Simulation summary

Formula, Space group, System, Functional, Remark, Result, experiment
In3AlAs2SbP, "Cm, #8", -, PBEsol+D3(BJ), -, heat of formation -0.12 eV per atom, -
ZrTi3Co4Si4, I4mm, -, PBEsol, -, "density of states within about 0.4 eV of the Fermi energy 0.740 states/eV per atom; arithmetic mean of the Voigt and Reuss shear moduli 98.68 GPa; VRH-averaged elastic modulus E 250.3 GPa; ω_max(Γ) of the simulation cell 445.3 1/cm; energy of mixing ΔE_mix (reference states: ZrCoSi and TiCoSi, both in space group P4/nmm) 17.50 meV/atom; polycrystalline Poisson's ratio ν (Hill average) 0.269", -
K5AuBr4, "C2/m, #12", -, r2SCAN, -, crystal density 3.254 g cm⁻³; mean nearest-neighbor separation 3.302 Å; a-axis lattice constant 15.56 Å; b-axis lattice constant 4.673 Å; c-axis lattice parameter 11.49 Å; conventional unit cell angle β 119.6 deg, -
KGaBr3, "C2/m, #12", -, PBEsol, without LO-TO splitting, ω_max(Γ) 305 1/cm, -
WSSe, "P3m1, #156", -, GFN1-xTB (tight binding), doubtful: it relaxed to a cell whose proportions differ from the given one's by over 8%, lowest q = 0 optical phonon frequency ν_opt (minus sign if imaginary) 15.53 1/cm, -
Fe3RuSi4, "Im-3m, #229", -, r2SCAN, -, "arithmetic mean of the Voigt and Reuss shear moduli 121.8 GPa; VRH-averaged elastic modulus E 317.2 GPa; ω_max(Γ) of the simulation cell 423.8 1/cm; energy of mixing ΔE_mix (reference states: FeSi and RuSi, both in space group Pm-3m) 62.34 meV/atom; polycrystalline Poisson's ratio ν (Hill average) 0.302; longitudinal wave velocity of the polycrystalline aggregate 7.674 km/s", -
In3GaAl2N6, P3m1, -, r2SCAN+SOC, -, calculated band gap 0.84 eV, -
silver aluminium sulfide, "P3m1, #156", -, PBEsol on HSE06 bands+SOC, -, directionally averaged electron mobility at 300 K 67.23 cm²/(V s); basal-plane electron mobility at 300 K 60.81 cm²/(V s); 300 K electron mobility along the crystallographic c-axis 80.05 cm²/(V s), -
L12-ordered Au3Cu, -, -4.5% uniaxial strain along [111], r2SCAN, -, a-axis lattice constant 4.004 Å; crystal density 16.97 g cm⁻³; mean nearest-neighbor separation 2.771 Å; shortest Au nearest-neighbour distance 2.771 Å; maximum first-shell bond length around gold 2.891 Å; average strain perpendicular to the loading direction 1.931 %, unstrained Au3Cu (Pm-3m): a = 3.965 Å (diffraction)
BeZn4S5, "I-4m2, #119", +2.4% biaxial strain in the (001) plane, BEEF-vdW, -, cell volume per atom 19.6 Å³/atom, -
ScSi2NbO8, "I-4, #82", -, PBEsol, -, elastic-constant Debye temperature T_D 732.6 K, -
Hf3MoC2Si2, "P3m1, #156", -, HSE06, doubtful: it includes the strain energy of another functional's geometry, heat of formation -0.70 eV per atom, -
γ-H2CdO2, -, +3% biaxial strain in the (001) plane, LDA, -, direction-averaged optical dielectric constant 3.565; direction-averaged n(0) 1.888, "unstrained H2CdO2 (P-3m1): refractive index = 1.802 (at 589 nm, middle principal value)"
Ta3Zr2CN4, "P3m1, #156", -, HSE06, doubtful: it includes the strain energy of another functional's geometry, heat of formation -1.08 eV per atom, -
Lu2BiSbO8, "C2, #5", -, PBEsol, without LO-TO splitting, ω_max(Γ) 674 1/cm, -
K2OsO2Br2Cl2, "Fmmm, #69", -, LDA, -, direction-averaged optical dielectric constant 3.800; direction-averaged n(0) 1.949, -
Nb3Au2, "I4/mmm, #139", +2.4% biaxial strain in the (001) plane, r2SCAN, without LO-TO splitting, ω_max(Γ) 244 1/cm, -
Cu2Ga2SeSTe2, "C2, #5", -, MACE-MPA-0+D3(BJ) (machine-learned potential), -, cell volume per atom 23.4 Å³/atom, -
KAg3ZrSe4, P-43m, -, PET-OMat-S (machine-learned potential), without LO-TO splitting, ω_max(Γ) 273 1/cm, -
HfSiO4, I41/amd, +4.5% shear strain between [110] and [001], PBEsol, -, lowest q = 0 optical phonon frequency ν_opt (minus sign if imaginary) 133.8 1/cm; directionally averaged lattice thermal conductivity κ_L at 300 K 17.50 W/m·K; κ_L perpendicular to c at 300 K 17.05 W/m·K; κ_ph ∥ c at 300 K 18.38 W/m·K; Tr(κ_L)/3 at 300 K with zero isotopic mass variance 17.59 W/m·K, "unstrained HfSiO4 (I41/amd): thermal conductivity = 11 W/(m K) (polycrystal, 295 K), thermal conductivity = 13.3 W/(m K) (polycrystal, 97.6% dense, 303 K, laser flash and hot disk)"
Cd2ZnS2Te, P3m1, -, PBEsol, -, lowest q = 0 optical phonon frequency ν_opt (minus sign if imaginary) 29.29 1/cm, -
K2MgBrClI2, "Immm, #71", -, LDA, -, heat of formation -1.84 eV per atom, -
SrY2P, "R-3m, #166", -, MACE-MPA-0 (machine-learned potential), without LO-TO splitting, ω_max(Γ) 304 1/cm, -
InTaO4, C2/m, +0.75% uniaxial strain along [010], PET-MAD-S 1.6 (machine-learned potential), -, cell volume per atom 14.2 Å³/atom, unstrained InTaO4 (P2/c): volume = 11.98 Å³/atom (diffraction)
Co2Ni2GeSi, "P4mm, #99", -, optB88-vdW, -, net magnetic moment μ 0.12 μB per atom, -
La2TaNb3Au4, C222, on the lattice of La2TaNb3Ir4, r2SCAN, -, mean nearest-neighbor separation 2.733 Å; average of the 5 shortest interatomic distances from the Au site 2.613 Å, -
Zn6S2Te3Se, "P1, #1", -, r2SCAN, -, heat of formation -0.72 eV per atom, -
Li5Pd, "P-62m, #189", -, r2SCAN, -, heat of formation -0.17 eV per atom, -
ScSi2TaO8, "I-4m2, #119", -, B1WC, -, calculated band gap 5.13 eV, -
Sc2Ru3Pt, "R-3m, #166", -, HSE06, -, heat of formation -0.63 eV per atom, -
MnRuPdAl, F-43m, on the lattice of MnRuNiAl, HSE06, -, density of states within about 0.2 eV of the Fermi energy 0.397 states/eV per atom; spin polarisation of the electronic states near the Fermi level 52.48 %; largest local spin magnetic moment μ_spin 4.090 μ_B, -
TiAuIn, "F-43m, #216", +2% biaxial strain in the (001) plane, HSE06, -, calculated band gap 0.61 eV, -